Ba2ZrTaO6 (Fm-3m), using the Ba2TiTaO6 cell parameters by r2SCAN meta-GGA → mean distance to the nearest neighbour 2.167 Å, mean distance from the Zr site to its 6 nearest neighbours 2.068 Å
TiZrTaSe6 (P3m1), biaxial ε∥ = -0.75%, (0001) plane by HSE06 hybrid DFT → density of states within about 0.2 eV of the Fermi level 0.279 states/eV per atom
WSnPtS6 (Cm) by r2SCAN+rVV10 → mean distance from the W site to its 6 nearest neighbours 2.430 Å
Pd4PtAg4 (I4/mmm) by EAM (force field) → shear modulus (Hill average) 42.37 GPa, Young's modulus (Hill average) 116.1 GPa, elastic constant C11 207.3 GPa, elastic constant C12 94.58 GPa, elastic constant C13 136.8 GPa, elastic constant C33 193.5 GPa
LiSrIrH6 (F-43m) by HSE12 → theoretical band gap 5.2 eV
CsRbPdS2 (Imm2) by r2SCAN meta-GGA → volume 28 Å³ per atom
ScCo2CSi (Fmm2) by BLYP → volume 12 Å³ per atom
Sr3CaLi2 (P4/mmm), on the lattice of Sr3CaZn2 by r2SCAN meta-GGA → phonon-limited resistivity at 300 K 25 μΩ cm
Al4C2SSe (I-4) by r2SCAN meta-GGA → formation energy -0.7 eV per atom
Ru2Ni (P-3m1) by PET-OMat-S (machine-learned potential) → shear modulus (Hill average) 127.1 GPa, Young's modulus (Hill average) 325.5 GPa, elastic constant C11 462.2 GPa, elastic constant C12 176.2 GPa, elastic constant C13 119.6 GPa, elastic constant C33 468.7 GPa
SnSi4Ge5 (Imm2) by PET-MAD-S 1.6 (machine-learned potential) → volume 23 Å³ per atom
Na2AgPO4 (I-42m) by r2SCAN meta-GGA (remark: without LO-TO splitting) → highest zone-center phonon 994 cm⁻¹
Sn2Ge5Si (P3m1), +1.5% axial strain in the [0001] direction by DFT (PBEsol) (remark: without LO-TO splitting) → highest zone-center phonon 356 cm⁻¹
tetragonal molybdenum digermanide, +0.8% axial strain in the [001] direction by SevenNet-0 (machine-learned potential) → energy relative to the unstrained cell 0.546 meV/atom, uniaxial stress, positive in tension 1.393 GPa
TiVC (P21/m) by PET-OMat-S (machine-learned potential) → volume 12 Å³ per atom
α-tin monosulfide by HSE06 hybrid DFT → theoretical band gap 1.4 eV; vs experimental value: band gap 1.07 eV (orthorhombic, ceramic)
Ca2CdNSb (P4/mmm) by DFT (PBEsol) (remark: without LO-TO splitting) → highest zone-center phonon 464 cm⁻¹
RbLiPtF6 (P312) by DD-RSH-CAM → theoretical band gap 10.0 eV
Al2PSb (Pmn21) by vdW-DF3-opt2 → formation energy -0.3 eV per atom
Pb2SSe (R-3m) by PET-OMAD-S (machine-learned potential) → elastic constant C44 44.52 GPa, Poisson's ratio (Hill average) 0.292, longitudinal speed of sound in a polycrystal 3.207 km/s, transverse speed of sound in a polycrystal 1.738 km/s, elastic Debye temperature 192.3 K
YSc2In2N5 (I4/mmm) by optB86b-vdW (remark: doubtful: it includes the strain energy of another functional's geometry) → formation energy -1.2 eV per atom
CsMg3ZnPAs2 (Pmm2) by DFT (PBEsol) → formation energy -0.6 eV per atom
CdPbAsSb (Cc) by optB88-vdW → density of states within about 0.2 eV of the Fermi level 0.117 states/eV per atom
HfMo (Cmme) by DFT-LDA → density of states within about 0.2 eV of the Fermi level 1.062 states/eV per atom, mean Fermi velocity 3.822 10⁵ m/s